With r2SCAN+rVV10, we obtain for monoclinic tungsten tin sulfide WSn₂S₆ (C2/m) (-1% uniaxial deformation along [010]) a largest W–ligand distance in the first coordination shell of 2.455 angstrom and a mean transverse strain ε_trans of 0.174 %. Calculations on Au6Zn (R-3) (at 5 GPa) with DFT-r2SCAN yield an electronic density of states near the Fermi level (within about 0.2 eV) of 0.264 states/eV per atom. With rev-vdW-DF2, we obtain for hexagonal Cu₂NCl (P6̄m2) a net magnetic moment μ of 0.19 Bohr magnetons per atom. Calculations on rhombohedral cadmium zinc selenide CdZn₆Se₇ (R3m) with PET-OMat-S (machine-learned potential) yield a C44 of 21.63 GPa, a VRH Poisson's ratio of 0.300, a vL (polycrystal) of 4.108 km/s, a polycrystalline shear wave velocity of 2.197 km/s and a Debye temperature ΘD from the average sound velocity of 251.6 K. Calculations on YTa7O19 (P-6c2) with r2SCAN+rVV10 yield a calculated minimum direct band gap of 3.803 eV. Calculations on cubic Hf-Cr-Ru-Al compound HfCrRuAl (F4̄3m) ((111) biaxial strain, ε = +0.8%) with DFT-r2SCAN yield a volume of 15.7 Å³/atom. Calculations on InAl2B5N8 (P3m1) with vdW-DF2 yield an electronic density of states near the Fermi level (within about 0.4 eV) of 0.207 states/eV per atom. With DFT-PBEsol, we obtain for Mo2Rh3Co3 (Amm2) a net magnetic moment μ of 0.19 Bohr magnetons per atom. Calculations on orthorhombic SeO₂ (Pmc2₁) ((100) biaxial strain, ε∥ = +1.5%, ε⊥ = 0) with TASK yield a threshold energy for strong absorption (10 per micrometer) of 5.128 eV, an optical reflectance for 589 nm light of 9.854 %, a 589 nm refractive index of 1.915, an extinction coefficient at 589 nm of 0.000, a 193 nm refractive index of 2.146 and an extinction coefficient at 193 nm of 1.014. Experimentally, unstrained SeO2 (P42/mbc) has a refractive index of 1.76 (at 589 nm). With rev-vdW-DF2, we obtain for tetragonal Na₂Lu₂SbCl₅ (I4/mmm) (at a pressure of 1 GPa) a volume of 26.9 Å³/atom. Calculations on Au3PSe4 (Pmn21) with PET-MAD-S 1.6 (machine-learned potential) yield a volume of 24.4 Å³/atom. With DFT-PBEsol, we obtain for orthorhombic cesium manganese fluoride Cs₂MnF₄ (Fmmm) a ΔEf of -2.55 eV atom⁻¹. With DFT-r2SCAN, we obtain for tetragonal rubidium nickel fluoride Rb₂NiF₅ (P4/mmm) (non-spin-polarized) a length of lattice vector a of 6.000 angstrom, a lattice constant c of 3.962 angstrom, a ρ_calc of 3.779 g cm⁻³ and an average nearest-neighbor distance of 2.113 angstrom. Calculations on trigonal tantalum titanium niobium carbide Ta₂TiNb₃C₆ (P3m1) with DFT-HSE06 yield an electronic density of states near the Fermi level (within about 0.4 eV) of 0.334 states/eV per atom. Calculations on orthorhombic molybdenum fluoride MoF₆ (Pnma) with PET-OMat-S+D3(BJ) (machine-learned potential) yield a volume of 14.9 Å³/atom. In the lab, it shows a volume of 14.84 Å³/atom (diffraction). Calculations on Pb3Hg2ZnTe6 (Cm) with DFT-r2SCAN yield a volume of 36.0 Å³/atom. With DFT-PBEsol, we obtain for monoclinic copper niobium oxide CuNbO₃ (P2₁/c) ((001) biaxial strain, ε = +2%) a threshold energy for strong absorption (10 per micrometer) of 1.497 eV, an optical reflectance for 589 nm light of 37.63 %, a 589 nm refractive index of 3.346, an extinction coefficient at 589 nm of 1.603, a 193 nm refractive index of 1.826 and an extinction coefficient at 193 nm of 1.442. With DFT-HSE06, we obtain for monoclinic scandium bismuth selenide ScBiSe₃ (P2₁/m) (remark: without LO-TO splitting) a maximum zone-center phonon frequency (no LO-TO splitting) of 283 cm^-1. Calculations on trigonal Al₆Se₅S (P3m1) with TASK yield a directional harmonic mean hole mass ⟨1/mh*⟩⁻¹ of 0.763 m_e. Calculations on pseudobrookite-type MgTi₂O₅ ((010) biaxial strain, ε = +1.6%) with DFT-r2SCAN yield a length of lattice vector a of 3.798 angstrom, a b-axis lattice constant of 9.599 angstrom, a lattice constant c of 10.16 angstrom, a ρ_calc of 3.586 g cm⁻³, an average nearest-neighbor distance of 1.896 angstrom and a minimum first-shell distance around O of 1.806 angstrom. Experimentally, MgTi2O5 (Cmcm) has a = 3.745, b = 9.728, c = 9.99 Å (diffraction, on the paper's own axes). Experimentally, unstrained MgTi2O5 (Cmcm) has a density of 3.58 g/cm³. With DFT (LDA), we obtain for tetragonal scandium manganese cadmium carbide Sc₂MnCdC (P4/mmm) (remark: not the ground state; doubtful; without LO-TO splitting) a maximum zone-center phonon frequency (no LO-TO splitting) of 747 cm^-1. Calculations on orthorhombic ordered Mg₀.₅Cd₀.₅Se (Amm2) with SCAN yield a calculated electronic band gap of 1.80 eV. With LDA (VWN), we obtain for tetragonal cesium barium phosphide CsBaP (P4/nmm) an electron effective mass m* of 0.29 m_e. With PET-OMAD-S (machine-learned potential), we obtain for PbCd2SeTe2 (P3m1) (at 0.5 GPa) a volume of 34.9 Å³/atom. Calculations on hexagonal magnesium yttrium tin oxide MgY₂SnO₆ (P6̄m2) with DFT-PBEsol yield a ΔEf of -2.85 eV atom⁻¹. Calculations on AgFe2GaTe4 (P1) with BEEF-vdW (remark: not the ground state; doubtful: it includes the strain energy of another functional's geometry) yield an energy relative to the ordered I4̄2m structure of 5.864 meV per atom. With rSCAN, we obtain for tetragonal Cu₂ZnGeTe₄ (I4̄) (+1.5% uniaxial deformation along [001]) (remark: doubtful: the gap is so narrow that the bands may be crossed or inverted) a calculated minimum direct band gap of 0.150 eV. With DFT-HSE06, we obtain for tetragonal calcium zirconium nitride CaZr₄N₅ (I4/m) an electronic density of states near the Fermi level (within about 0.2 eV) of 0.215 states/eV per atom. With PBEsol0, we obtain for RbLiGeF6 (P312) a threshold energy for strong absorption (10 per micrometer) of 10.09 eV, an optical reflectance for 589 nm light of 2.105 %, a 589 nm refractive index of 1.339, an extinction coefficient at 589 nm of 0.000, a 193 nm refractive index of 1.385 and an extinction coefficient at 193 nm of 0.000. Calculations on trigonal SrAs₂O₆ (P3̄1m) (at a pressure of 7.5 GPa) with DFT-r2SCAN yield a calculated electronic band gap of 4.73 eV. With DFT-HSE06, we obtain for tetragonal RbGeO (I4/mmm) (remark: doubtful: it includes the strain energy of another functional's geometry) a ΔEf of -0.79 eV atom⁻¹. Calculations on rhombohedral In₄Al₃N₂P₅ (R3m) with DFT-r2SCAN yield a ρ_calc of 4.226 g cm⁻³, an average nearest-neighbor distance of 2.292 angstrom, a length of lattice vector a of 3.846 angstrom, a lattice constant c of 66.56 angstrom and an avg. NN distance at the P site (4 neighbors) of 2.430 angstrom.